Compound  Symmetry  System  experimental value  Theory  Remark  Average volume per atom [A^3/atom]
ordered W₀.₅Mo₀.₅O₃  Cmmm, no. 65  pressure: 5 GPa  -  PET-OMat-S (machine-learned potential)  -  15.0
1T-TiSe₂  P3̄m1, no. 164  -2.4% equibiaxial strain in (0001)  unstrained TiSe2 (P-3m1): volume 21.60 Å³/atom (diffraction)  PBE+D3(BJ)  -  19.8
hexagonal Li₃P  -  -  volume 14.63 Å³/atom (167 K, diffraction)  PET-OMat-S (machine-learned potential)  -  14.6
ordered Al₀.₂₅In₀.₅Ga₀.₂₅As  P4̄2m, no. 111  uniaxial strain ε = -0.8% along [001]  -  DFT (r2SCAN)  -  25.4
Mg₄PdZn  C2/m, no. 12  -  -  DFT (PBE)  -  18.7
rock-salt NaBr  Fm-3m  -1.2% biaxial strain in the (001) plane  unstrained NaBr (Fm-3m): volume 26.64 Å³/atom (diffraction)  DFT (PBEsol)  -  25.6
double perovskite Ca₂TiSiO₆  -  +3% equibiaxial strain in (001)  unstrained Ca2TiSiO6 (Fm-3m): volume 10.17 Å³/atom (diffraction)  DFT (PBEsol)  -  10.6
HfWO₅  I4mm, no. 107  pressure: 20 GPa  -  DFT (PBE)  -  14.1
InGaGe  P63/mmc  -  -  PET-OMat-S (machine-learned potential)  doubtful: it relaxed to a cell whose proportions differ from the given one's by over 8%  24.9
Ti₄Al₂CO  P3̄m1, no. 164  -  -  MACE-MPA-0 (machine-learned potential)  -  13.4
Ga₄Al₂N₅P  P3m1, no. 156  -  -  DFT (r2SCAN)  -  12.4
Y2PbSnO6  R-3  -  -  DFT-LDA  -  14.7
marcasite-type RuSb₂  -  -0.75% equibiaxial strain in (100)  unstrained RuSb2 (Pnnm): volume 21.05 Å³/atom (diffraction)  DFT (PBEsol)  -  20.8
HfMoN2  P63/mmc  at 4 GPa  -  DFT (PBEsol)  -  10.6
Au  Im-3m  -  Au (Fm-3m): volume 16.96 Å³/atom (diffraction)  DFT (r2SCAN)  -  17.6
PdAuAg6  P4/mmm  -  -  SevenNet-0 (machine-learned potential)  -  17.7
B2 W₀.₅Mo₀.₅  Pm3̄m, no. 221  -  -  SCAN  -  15.6
WRu4Ir  Amm2  -1.2% uniaxial strain along [100]  -  DFT (PBEsol)  -  13.7
BaSrZr2O6  Amm2  -  -  SevenNet-0 (machine-learned potential)  -  15.1
ZrSSe  P3m1, no. 156  -  -  DFT-LDA  -  22.2
Ti₃PtSi₄  Pm, no. 6  +0.75% equibiaxial strain in (010)  -  DFT (PBE)  -  15.1
CsGeI₂Br  Pmmm, no. 47  uniaxial strain ε = +1% along [100]  -  DFT (PBE)  -  40.9
In6AlP5As2  R3m  -  -  DFT (PBEsol)  -  25.4
ordered Hf₀.₅Zr₀.₅O₂  P4̄m2, no. 115  uniaxial strain ε = +3.6% along [001]  -  DFT (PBEsol)  -  11.3
wurtzite AlP  -  -  -  vdW-DF-C09  -  20.9
Co₂CO  P6̄m2, no. 187  -  -  PBEsol+U  doubtful  8.5
TaNbW2  P2/m  -2% biaxial strain in the (001) plane  -  DFT (PBEsol)  -  16.2
NbW₂HfSe₈  Pmm2, no. 25  -  -  r2SCAN+rVV10  -  22.1
HfSnSe₂Te₂  P3m1, no. 156  -  -  rVV10  -  29.7
SbAl2PAs2  Cm  -  -  DFT (PBEsol)  -  24.9
hcp Ta  P6₃/mmc, no. 194  -  Ta (P-421m): volume 18.41 Å³/atom (diffraction)  RPBE  -  19.0
TaN  P6₃/mmc, no. 194  -  TaN (P6/mmm): volume 11.31 Å³/atom (diffraction)  DFT (PBEsol)  -  10.6